Crystal, Space group, System, experiment, Method, Cell volume per atom [Å³/atom]
IrSn2, I4/mcm, -, IrSn2 (Fm-3m): volume = 21.22 Å³/atom (diffraction), MACE-MPA-0 (machine-learned potential), 20.2
2H-barium nickelate, P6₃/mmc, -, volume = 13.20 Å³/atom (diffraction), DFT-PBEsol, 12.9
silver gold oxide AgAu₃O₄, P-1, P-1 order with 43% unlike pairs, -, DFT-PBEsol, 15.4
rubidium aluminum phosphide RbAlP, C2/m, -, -, PET-MAD-S 1.6 (machine-learned potential), 26.0
MnPt3Ni12, P4/mmm, -, -, HISS, 12.8
In₄AlN₃As₂, Cm, +1% uniaxial strain along [010], -, PET-OMat-S (machine-learned potential), 19.2
thallium indium fluoride TlInF₂, Amm2, -, -, optB88-vdW, 22.5
Hg4SSeTe2, P1, -, -, DFT-r2SCAN, 31.6
VRh2, I4/mmm, -, -, TM, 13.6
β-CuCNS, R3m, -3% biaxial strain in the (10-10) plane, unstrained CuCNS (Pbca): volume = 16.53 Å³/atom (diffraction), WC, 16.7
Mo₇Ni intermetallic, Im-3m, -, -, DFT-HSE06, 14.9
Mo3S4, R-3, at 9 GPa, Mo3S4 (R-3) at ambient pressure: volume = 18.99 Å³/atom (diffraction), non-SCC DFTB+LJ (tight binding), 18.5